At the PBE+D3(BJ) level, a two-dimensional crystal of In4S3Te3 in Cm (2-layer slab) (remark: doubtful) shows an electron affinity of 5.25 eV.
At the LDA level, GaNbO4 (100) in C2/m (6.0 Å thick) shows an electron affinity of 4.28 eV.
At the SevenNet-0 (machine-learned potential) level, Mg2Ag in I4/mmm shows an incompressibility of 52 GPa.
In experiments on AlN (P63mc), the volume is 10.43 Å³/atom (diffraction). According to PET-OMAD-S (machine-learned potential), wurtzite AlN in P63mc has a mean atomic volume of 10.5 Å^3/atom.
At the LDA level, the (010) surface of Pt2S2SeTe in Cm (5.6 Å film) (remark: doubtful) shows a DOS within ~0.2 eV of EF of 0.430 states/eV per atom.
According to PBE, Mg3Zn2O5 (100) in C2/m (4.4 Å thick) has a surface energy of 2.27 J/m².
At the PBEsol level, a V_Al× center in AlIn3P4 in P-43m (32-atom host supercell) (remark: doubtful: the moment doesn't fit the electron count, so bands are partly filled on this k-mesh) shows a total spin moment ms of the cell of 1.871 Bohr magnetons and a largest on-site spin moment of 0.139 Bohr magnetons.
At the PBEsol level, the (100) surface of AgAl6 in C2/m (13.0 Å film) shows a calculated Eg of 0.00 eV.
At the PBEsol level, a Na_Bi× center in NaBiS2 in R-3m (28-atom host supercell) shows an average outward displacement of the defect's nearest neighbors of 0.081 Å and a largest displacement of a host atom of 0.113 Å.
Measurements on CaCl2 (Pnnm) find a band gap of 10.5 eV (single crystal, XPS and quantum yield). At the rev-vdW-DF2 level, CaCl2 in R-3m shows a calculated Eg of 5.10 eV.
According to PBEsol, R-Nb2O5 (100) (6.5 Å thick) (remark: doubtful: it includes the strain energy of another functional's geometry) has a surface energy of 0.81 J/m².
At the MACE-MPA-0 (machine-learned potential) level, the (001) surface of LaLuO3 in P21/m (13.3 Å film) shows a surface energy of 1.74 J/m².
At the r2SCAN level, the (001) surface of Co4Cu in Immm (18.2 Å film) shows a net magnetization of 1.45 μB per atom.
At the PBE level, a Se_P center (next to 4 Al) in GaAl4P5 in I-4 (Se doping level: 20%) shows a unit cell dimension a of 8.760 Å, a lattice parameter c of 5.542 Å, an average bond length at the dopant site (4 nearest neighbors) of 2.542 Å and a change in cell volume per atom of 1.914 %.
When HfN (Fm-3m) is measured, the formation enthalpy is -88.24 kcal/mol, or -1.913 eV/atom (cubic). At the PBE level, rock-salt HfN in Fm-3m (remark: doubtful: it includes the strain energy of another functional's geometry) shows a ΔEf of -1.71 eV atom⁻¹.
According to PBEsol, ScCuS2 (11-20) in P3m1 (5.6 Å thick) has an ionization energy of 4.95 eV.
At the PBE+D3 level, beta-Ge3N4 (0001) (7.8 Å thick) shows a calculated Eg (direct) of 0.657 eV.
According to PBE, AlBN2 in P-4m2 has a calculated maximum gap around the Fermi energy of 3.052 eV and a calculated electronic gap between occupied and empty levels of 3.052 eV.
At the r²SCAN0 level, SiGe2N4 in Imma (remark: doubtful: it includes the strain energy of another functional's geometry) shows a ΔE_mix vs. Fd-3m Si3N4 and Fd-3m Ge3N4 of -2.882 meV per atom.
At the PBEsol level, Mn2SSe (11-20) in P3m1 (8.0 Å thick) (remark: not the ground state) shows a ⟨dNN⟩ of 2.382 Å, a film thickness measured between the outermost atomic centers of 6.601 Å and a shortest interatomic contact of 2.319 Å.
According to SevenNet-0 (machine-learned potential), an O_i× center in PtPdGe2 in Pmn21 (32-atom simulation cell, with respect to the elemental phases) has a ΔEf of -0.04 eV.
According to PBE, a (110) thin film of CsI (~10 Å thick) has a calculated Eg (direct) of 3.272 eV.
In the lab, SrAl4 (body-centred tetragonal, I4/mmm) shows a work function of 3.05 eV (film, (001) face, UPS secondary electron cutoff). At the PBEsol level, SrAl4 (100) in I4/mmm (6.6 Å thick) shows a work function of 3.94 eV.
According to PET-OMAD-S (machine-learned potential), a V_C× center in Zr4C3N in Pm-3m (32-atom simulation cell, with respect to the elemental phases) has a ΔEf of 1.46 eV.
According to LDA, a Hg_Cd center in CdGa2GeN4 in I-4 (1-in-4 doping, with +1.5% equibiaxial strain parallel to (001)) (remark: doubtful: it includes the strain energy of another functional's geometry) has a substitution energy E_sub of 1.18 eV.
According to PBE, Nb2VN3 (100) in Pmn21 (8.7 Å thick) has a surface energy of 2.81 J/m².
According to r2SCAN, Ni2In3 (0001) in P-3m1 (16.1 Å thick) has a work function of 4.30 eV.
Experiment gives Mo0.5W0.5Se2 (monolayer, P63/mmc) an optical gap of 1.57 eV (monolayer, 300 K, photoluminescence). According to HSEsol, a V_Se× center (next to 3 W) in MoWSe4 in P-6m2 (24-atom host supercell) has a calculated maximum gap around the Fermi energy of 1.056 eV and a calculated electronic gap between occupied and empty levels of 1.056 eV.
At the HSE06@PBE level, rocksalt NaF (110) (11.3 Å thick) shows an ionization energy of 8.05 eV.
At the PBEsol+D3 level, LiAlS2 (11-20) in P3m1 (11.3 Å thick) (remark: doubtful: it includes the strain energy of another functional's geometry) shows a surface energy of 0.55 J/m².
According to PBE, a Pd_Ir center (next to 8 Ir and 4 Li) in LiIr3 in Imm2 (Pd doping level: 16.7%) has a DOS within ~0.4 eV of EF of 0.682 states/eV per atom.
At the AM05 level, NaAgLi2Se2 in P-4m2 shows an incompressibility of 37 GPa.